{"compound": "ZrTiGe2", "space_group": "Amm2, no. 38", "system": "+1.5% [100] uniaxial strain", "method": "GGA-PBE", "electronic density of states near the Fermi level (within about 0.2 eV) [states/eV per atom]": 0.489, "E_strain [meV atom⁻¹]": 1.235, "uniaxial stress (tension positive) [GPa]": 1.508}
{"compound": "Pt4CuAl10", "space_group": "I4/mmm", "system": "+2.4% uniaxial strain along [110]", "method": "DFT-LDA", "electronic density of states near the Fermi level (within about 0.4 eV) [states/eV per atom]": 0.368}
{"compound": "HfTi3O8", "space_group": "P2, no. 3", "method": "GGA-PBE", "harmonic mean of the directional hole effective masses [mₑ]": 2.274}
{"compound": "InSb", "space_group": "Pmmn, no. 59", "measured": "InSb (zincblende, F-43m): bulk modulus = 47 GPa", "method": "CHGNet 0.3.0 (machine-learned potential)", "remark": "doubtful: the cell is unstable against strain in DFT", "K_0 [GPa]": 32}
{"compound": "Na4ZrCO6", "space_group": "C2, no. 5", "system": "(010) plane strained biaxially by +3%", "method": "mBJ", "remark": "doubtful", "CBM effective mass [mₑ]": 2.27}
{"compound": "Cr2Nb2C3Sn", "space_group": "P63/mmc", "method": "GGA-PBE", "largest local magnetic moment (spin contribution) [μ_B]": 1.770}
{"compound": "2H-MoS2", "space_group": "P6_3/mmc, no. 194", "system": "at 0.5 GPa", "measured": "MoS2 (P63/mmc) at ambient pressure: volume = 17.73 Å³/atom (diffraction)", "method": "DFT-LDA", "volume per atom [A^3/atom]": 16.7}
{"compound": "MgSnSi2O7", "space_group": "C2", "system": "+2.25% shear strain between [001] and [010]", "method": "GGA-PBEsol", "computed minimum direct band gap [eV]": 3.229}
{"compound": "BaTiO3", "space_group": "Amm2, no. 38", "system": "+3% [010] uniaxial strain", "measured": "unstrained BaTiO3 (P4mm): smallest direct gap = 3.05 eV (298 K, optical absorption)", "method": "PBE0", "computed minimum direct band gap [eV]": 5.043}
{"compound": "NaLaHf2O6", "space_group": "I-42m, no. 121", "system": "(110) plane strained biaxially by +2%", "method": "GGA-PBE", "CBM effective mass [mₑ]": 1.51}
{"compound": "cubic InN", "system": "(001) plane strained biaxially by -3%", "measured": "unstrained InN (zincblende, F-43m): band gap = 0.61 eV (direct)", "method": "HSEsol", "computed minimum direct band gap [eV]": 0.308}
{"compound": "Gd2SiWO8", "space_group": "I-4, no. 82", "system": "at 4 GPa", "method": "SevenNet-0+D3(BJ) (machine-learned potential)", "volume per atom [A^3/atom]": 11.8}
{"compound": "NaLiTa2O6", "space_group": "R3, no. 146", "method": "GGA-PBEsol", "a [Å]": 5.345, "c lattice constant [Å]": 13.74, "crystal density [g/cm³]": 7.150, "average nearest-neighbor distance ⟨d_NN⟩ [Å]": 1.992, "d_min(O–first shell) [Å]": 1.925, "largest O–ligand distance in the first coordination shell [Å]": 2.286}
{"compound": "B1 YN", "system": "-0.8% [110] uniaxial strain", "method": "GGA-PBE", "remark": "without LO-TO splitting", "top zone-centre optical mode [1/cm]": 186}
{"compound": "Zr2N2O", "space_group": "I4/mmm, no. 139", "system": "at 1.5 GPa", "method": "DFT-LDA", "remark": "without LO-TO splitting", "top zone-centre optical mode [1/cm]": 791}
{"compound": "In2AlGaP3As", "space_group": "Pmm2, no. 25", "system": "at 3 GPa", "method": "r²SCAN", "remark": "without LO-TO splitting", "top zone-centre optical mode [1/cm]": 418}
{"compound": "In2GaAsSb2", "space_group": "Imm2, no. 44", "method": "PET-OMat-S (machine-learned potential)", "G_H [GPa]": 22.62, "Young's modulus E in the Hill approximation [GPa]": 57.58, "Poisson's ratio (Voigt–Reuss–Hill average)": 0.273, "Vickers hardness predicted by an empirical model [GPa]": 3.416, "polycrystalline longitudinal sound velocity [km/s]": 3.675, "transverse elastic wave velocity in the polycrystal [km/s]": 2.055}
{"compound": "fluorite-type PtSn2", "system": "biaxially strained by -2.4% in the (001) plane, cell otherwise fixed", "method": "GGA-PBEsol", "softest optical mode frequency at q = 0 (negative if unstable) [1/cm]": 146.3}
{"compound": "Al8P7As", "space_group": "R3m, no. 160", "method": "GGA-PBE", "a [Å]": 3.912, "c lattice constant [Å]": 76.69, "crystal density [g/cm³]": 2.487, "average nearest-neighbor distance ⟨d_NN⟩ [Å]": 2.388}
{"compound": "B2 CoFe", "method": "GGA-PBEsol", "spin polarisation near the Fermi level [%]": -59.23, "G_H [GPa]": 104.8, "Young's modulus E in the Hill approximation [GPa]": 271.5, "C11 [GPa]": 302.3, "C12 [GPa]": 180.4, "C44 [GPa]": 150.6}
{"compound": "FeMnLiNi", "space_group": "Pmmm, no. 47", "method": "GGA-PBE", "formation energy [eV/atom]": 0.17}
{"compound": "Na2MoO4", "space_group": "Cmcm, no. 63", "measured": "Na2MoO4 (Fd-3m): optical gap = 4.57 eV (absorption edge from [F(R)hv]^2 plot, UV-Vis diffuse reflectance)", "method": "GGA-PBE", "computed bandgap [eV]": 4.36}
{"compound": "ZrN", "space_group": "P63/mmc", "system": "-4.5% biaxial strain in the (0001) plane", "method": "WC", "electronic density of states near the Fermi level (within about 0.2 eV) [states/eV per atom]": 0.312, "E_strain [meV atom⁻¹]": 92.38, "mean in-plane stress σ_∥ (positive = tensile) [GPa]": -29.09}
{"compound": "TiO2", "space_group": "Fd-3m, no. 227", "system": "(110) plane strained biaxially by -2.25%", "measured": "unstrained TiO2 (anatase, I41/amd): hole mass = 0.8 m_e", "method": "GLLB-SC", "remark": "doubtful", "harmonic mean of the directional hole effective masses [mₑ]": 1.767}